How well do first-principles methods describe CsB3H3 (Fm-3m)?

Lattice constant a. Calculations give 9.564 Å with r²SCAN and 9.43 Å with PBEsol. Experiment gives 9.564 Å (crystal structure determination).

Volume. Calculations give 14.97 Å³/atom with PBEsol and 15.68 Å³/atom with r²SCAN. In the lab it is 15.62 Å³/atom (diffraction).